Within SCAN, cadmium silicon phosphide (No. 122) (remark: without LO-TO splitting) is found to have a highest zone-center phonon frequency of 481 cm⁻¹.
Within r2SCAN+D4, zircon-type lutetium orthovanadate (remark: without LO-TO splitting) is found to have a highest zone-center phonon frequency of 928 cm⁻¹. Experiment gives it a highest zone-centre phonon of 900 cm⁻¹ (single crystal, polarized micro-Raman spectroscopy).
ZnCr2O4 (Fd-3m) was studied in rev-vdW-DF2 (remark: without LO-TO splitting), where its highest zone-center phonon frequency equals 657 cm⁻¹. Measurements on it find a highest zone-centre phonon of 688 cm⁻¹ (cubic spinel, single crystal, 300 K, Raman scattering).
Within PBEsol, B1 lithium chloride (remark: without LO-TO splitting) is found to have a highest zone-center phonon frequency of 206 cm⁻¹. Measurements on LiCl (Fm-3m) find a highest zone-centre phonon of 201 cm⁻¹ (film, far-infrared transmission).
α-beryllium oxide was studied in PET-OMat, harmonic, on a structure that the potential relaxed and DFT didn't (remark: without LO-TO splitting), where its highest zone-center phonon frequency equals 849 cm⁻¹. Measurements on it find a highest zone-centre phonon of 1097 cm⁻¹ (bromellite, Raman).
Within vdW-DF3-opt2, α-molybdenum trioxide (No. 62) (remark: without LO-TO splitting) is found to have a highest zone-center phonon frequency of 1018 cm⁻¹. When it is measured, the highest zone-centre phonon is 996 cm⁻¹ (298 K, b_u Mo-O stretch, infrared).
zircon-type thulium phosphate was studied in LAK (remark: without LO-TO splitting), where its highest zone-center phonon frequency equals 1063 cm⁻¹. Experimentally, it has a highest zone-centre phonon of 1061 cm⁻¹ (295 K, micro-Raman).
Within rev-vdW-DF2, B1 magnesium sulfide (remark: without LO-TO splitting) is found to have a highest zone-center phonon frequency of 234 cm⁻¹. As measured, it has a highest zone-centre phonon of 240 cm⁻¹ (infrared spectroscopy).
Within MS2, Ti₂InC MAX phase (remark: without LO-TO splitting) is found to have a highest zone-center phonon frequency of 647 cm⁻¹.
Within r2SCAN, ZrS3 (P21/m) (remark: without LO-TO splitting) is found to have a highest zone-center phonon frequency of 541 cm⁻¹. In experiments on it, the highest zone-centre phonon is 530 cm⁻¹ (Raman).
titanium aluminum carbide 312 (No. 194) was studied in r2SCAN+D3 (remark: without LO-TO splitting), where its highest zone-center phonon frequency equals 683 cm⁻¹. As measured, Ti3AlC2 (P63/mmc) has a highest zone-centre phonon of 663 cm⁻¹ (by Raman scattering).
K3YF6 (P21/c) was studied in r2SCAN, harmonic (remark: without LO-TO splitting), where its highest zone-center phonon frequency equals 464 cm⁻¹.